Computed values

Calculations on CuCsS6 (space group P-1, triclinic) with r2SCAN yield a volume of 26 A^3/atom. As measured, CuCsS6 (P-1) has a volume of 25.24 Å³/atom (diffraction).
Calculations on delta-Ni2Si with vdW-DF3-opt2 yield a formation energy from the elements of -0.5 eV atom⁻¹. Measurements on it find a formation enthalpy of -33.6 kcal/mol (δ, orthorhombic).
With LDA, we obtain for Eu2O2(SO4) (space group C2/c) a longitudinal sound speed cl of 5.40 km s⁻¹, a transverse sound speed cT of 2.71 km s⁻¹ and a Debye temperature of 397 K. Experimentally, Eu2O2(SO4) (C2/c) has a Debye temperature of 360 K (powder, calorimetric, common value for Y, La and Eu compounds, +/-50 K, heat-pulse calorimetry).
With PBE, we obtain for SnGa4Se7 (space group Pc, monoclinic) a unit-cell edge length a of 7.731 Å, a b-axis length of 6.839 Å, a c-axis length of 13.337 Å and a crystallographic angle β of 106.23 degrees. In experiments on SnGa4Se7 (Pc), a = 7.577, b = 6.666, c = 13.023 Å (293 K, X-ray diffraction, on the paper's own axes).
Calculations on sellaite (MgF2) with vdW-DF3-opt2 yield a bulk modulus B0 of 98 GPa. Experiment gives it a bulk modulus of 99.6 GPa (rutile, isothermal, converted from adiabatic, ultrasonic).
With r²SCAN-L, we obtain for fluorite CdF2 a formation energy from the elements of -2.4 eV atom⁻¹. In the lab, CdF2 (Fm-3m) shows a formation enthalpy of -700.4 kJ/mol (C1 (fluorite), 298.15 K).
With HSE06, we obtain for α-CuSCN (based on the r2SCAN crystal structure) a calculated minimum direct band gap of 3.75 eV. When CuSCN (rhombohedral beta-CuSCN, R3m) is measured, the smallest direct gap is 3.84 eV (film, UV-vis absorption).
Calculations on ZnBaF4 (space group Cmc2_1, orthorhombic) with PBEsol yield a unit-cell edge length a of 4.171 Å, a b-axis length of 14.568 Å and a c-axis length of 5.824 Å. Experimentally, ZnBaF4 (Cmc21) has a = 4.191, b = 14.513, c = 5.836 Å (10 K, diffraction, on the paper's own axes).
With r²SCANh, we obtain for MnSiO3 clinopyroxene a volume of 11 A^3/atom. In experiments on MnSiO3 (P21/c), the volume is 11.39 Å³/atom (diffraction).
Calculations on Mg2EuSb2 (space group P-3m1, trigonal) with HSE06+D3 (remark: in its own antiferromagnetic order) yield a magnetic moment per atom of 0.0 μB/atom. Experiment gives it a saturation moment per atom of 1.4 μB (trigonal CaAl2Si2-type, single crystal, in a saturating field, 1.8 K, isothermal magnetization up to 5.5 T).
Calculations on δ-MoN (space group P63mc) with rev-vdW-DF2 yield a site-resolved spin magnetic moment of Mo of 0.00 μB.
Calculations on antifluorite Be2B (space group Fm-3m, cubic) with optB86b-vdW yield an effective isotropic shear modulus μ of 113 GPa, a polycrystalline elastic modulus E of 270 GPa, a Poisson's ratio (polycrystalline average) of 0.193, an elastic stiffness constant C11 of 262 GPa, an elastic stiffness constant C12 of 89.0 GPa and an elastic stiffness constant C13 of 89.0 GPa. Experimentally, it has a shear modulus of 123 GPa (ceramic, ultrasonic velocity).
Calculations on pyrite CoS2 with RPBE yield an elastic stiffness constant C33 of 188 GPa, an elastic stiffness constant C44 of 67.8 GPa and an elastic stiffness constant C66 of 67.8 GPa.
Calculations on SnP2S6 (space group R3, rhombohedral) with HSE06+D3 yield a formation energy from the elements of -0.4 eV atom⁻¹.
Calculations on CoPS3 (space group C2/m, monoclinic) with revTPSS (remark: it relaxed far from the starting structure) yield a site-resolved spin magnetic moment of Co of 0.93 μB. Experiment gives it an ordered moment of 3.4 μB (monoclinic layered van der Waals, for Co, neutron diffraction).
Calculations on cubic perovskite CsCaCl3 (space group Pm-3m) (on the r2SCAN+rVV10 structure) with G₀W₀@r²SCAN yield a calculated energy band gap of 8.5 eV.
Calculations on HfB2O5 (space group P2_1/c, monoclinic) with r²SCAN+D4 yield a calculated energy band gap of 5.0 eV.
Calculations on BGO (Bi4Ge3O12) with PBE+D3 yield a volume of 15 A^3/atom. In experiments on it, the volume is 15.34 Å³/atom (diffraction).
With r²SCAN0, we obtain for InTlP2Se6 (space group P-1, triclinic) a volume of 28 A^3/atom. As measured, it has a volume of 26.06 Å³/atom (175 K, diffraction).
Calculations on LiH (space group Fm-3m, cubic) with PBEsol (remark: of the electrons alone, at long wavelengths) yield a refractive index n of 2.17 and a birefringence magnitude of 0.000. In experiments on it, the refractive index is 1.9 (prism indices at 436-589 nm extrapolated to infinite wavelength).
Calculations on Be4B (space group P4/nmm, tetragonal) with r²SCAN+D3 yield an effective isotropic shear modulus μ of 167 GPa, a polycrystalline elastic modulus E of 362 GPa, a Poisson's ratio (polycrystalline average) of 0.0826, an elastic stiffness constant C11 of 401 GPa, an elastic stiffness constant C12 of -20.4 GPa and an elastic stiffness constant C13 of 50.7 GPa. In the lab, it shows a shear modulus of 135 GPa (ceramic, contains BeO and BeB2 impurities, some porosity) and a Poisson's ratio of 0.094 (ceramic, 1.5% voids).
With B3LYP, we obtain for Sr2(VO)3(SeO3)5 (space group Pnma) (remark: in its own antiferromagnetic order) a magnetic moment per atom of 0.0 μB/atom.
Calculations on monoclinic Mo3Al2O12 with r²SCAN+D3 (remark: D3 may have made this false) yield a volume of 15 A^3/atom.
Calculations on double perovskite TiMgLa2O6 with HSE06 yield a calculated minimum direct band gap of 5.00 eV.